DFT results

r2SCAN predicts that orthorhombic zinc orthovanadate (Cmce, orthorhombic) has a calculated electronic band gap of 3.06 eV. As measured, Zn3V2O8 (Cmce) has a band gap of 2.96 eV (powder, UV-vis absorption edge with integrating sphere).

r2SCAN predicts that orthorhombic GaOTi3 (Cmcm, orthorhombic) has a formation energy per atom of -1.46 eV/atom.

r2SCAN gives LiHf7N8 (Fm-3m) a shear modulus μ of 185 GPa and a modulus of elasticity of 447 GPa.

r2SCAN gives zircon-type lutetium orthovanadate (I41/amd, tetragonal) an orientationally averaged coefficient of linear thermal expansion αL at 300 K from fully quasiharmonic r²SCAN calculations of 3.9 ×10⁻⁶ K⁻¹, a degree of cancellation of the positive thermal expansivity contribution by negative-γ phonon modes at T = 300 K (r2SCAN meta-GGA) of 24 %, a lowest linear thermal expansion coefficient in any direction at 300 K (r2SCAN) of 1.2 ×10⁻⁶ K⁻¹ and a largest principal value of the r²SCAN thermal expansion tensor at 300 K of 9.0 ×10⁻⁶ K⁻¹. When it is measured, the linear thermal expansion coefficient is 6.34 10⁻⁶/K (zircon, 298 to 1273 K, average over axes, high-temperature XRD).

r2SCAN+rVV10 gives monoclinic AlNa3Se3 (P21/c, monoclinic) a formation energy per atom of -1.28 eV/atom.

r2SCAN predicts that the (103) surface of Mg3Au2Hg (P4/mmm) has a surface formation energy of 0.80 J m-2.

HSE06 predicts that orthorhombic FGaO (Pnma, orthorhombic) has a calculated minimum vertical gap between the valence and conduction bands of 5.01 eV and a calculated E_gap with SO coupling of 5.01 eV.

HSE06 gives hexagonal vanadium monoselenide (P63/mmc, hexagonal) a calculated minimum vertical gap between the valence and conduction bands of 2.97 eV.

r2SCAN+rVV10 gives tetragonal Na4Se4Zr (P42/nmc, tetragonal) a crystal density of 3.41 g cm⁻³, an energy above the lowest-energy combination of other phases of 88 meV per atom and an atomisation energy per atom of 3.73 eV/atom.

DD-r2SCANH with spin-orbit coupling predicts that tetragonal GeNa2S4Zn (I-4, tetragonal) has an energy by which the lowest direct gap exceeds the band gap with the DD-r2SCANH functional of 0.00 eV.

r2SCAN+rVV10 gives Zr3O2 (R-3c) an average volume per atom of 14.3 Å^3/atom.

r2SCAN predicts that orthorhombic Ca3Ga2Ir2 (Pbcm, orthorhombic) has a crystal density of 6.93 g cm⁻³, an energy above the lowest-energy combination of other phases of -13 meV per atom, an atomisation energy per atom of 4.39 eV/atom and an electronic DOS g(EF) of 0.38 per eV per atom.